Simulation summary

formula, space group, theory, remark, calculated direct gap E_g^dir [eV], measured
hexagonal SnAg₂Cs₃As₃, P6̄2m, hybrid DFT (HSE06), -, 0.51, -
tetragonal SiO₂, I4̄m2, hybrid DFT (HSE06), -, 7.47, "SiO2 (P42/mnm): optical gap = 8.75 eV (single crystal, 290 K, optical absorption threshold)"
rhombohedral NdLiS₂, R3̄m, hybrid DFT (HSE06), 4f levels left out, 3.51, -
orthorhombic CrF₃, Imma, r2SCAN+U, -, 3.38, -
rhombohedral Be₂PbK₂F₈, R3̄m, DFT-PBE, -, 5.66, -
MgAl2TiO6, R3, DFT (r2SCAN), -, 3.91, -
Ta3As2O10F, C2, DFT-PBEsol, -, 3.07, -
monoclinic Zr₂Se₅S, Pm, hybrid DFT (HSE06), -, 1.26, -